According to rVV10, plutonium(III) iodide (Cmcm, #63) has a lattice constant a of 4.265 Å, a lattice constant b of 14.09 Å and a lattice constant c of 10.04 Å. When it is measured, a = 4.33 Å (powder, Debye-Scherrer X-ray diffraction, on the paper's own axes). According to MVS, the (010) surface of Si2CGe (C2/m) (8.8 Å film) has a work function of 4.74 eV.